Computed values

## Al2SiO5 (space group I41/amd)
HSE06 results
calculated band gap: 7.51 eV
expt.: Al2SiO5 (Pnma): band gap = 9.1 eV (single crystal, XPS valence edge plus core-level electron energy loss onset)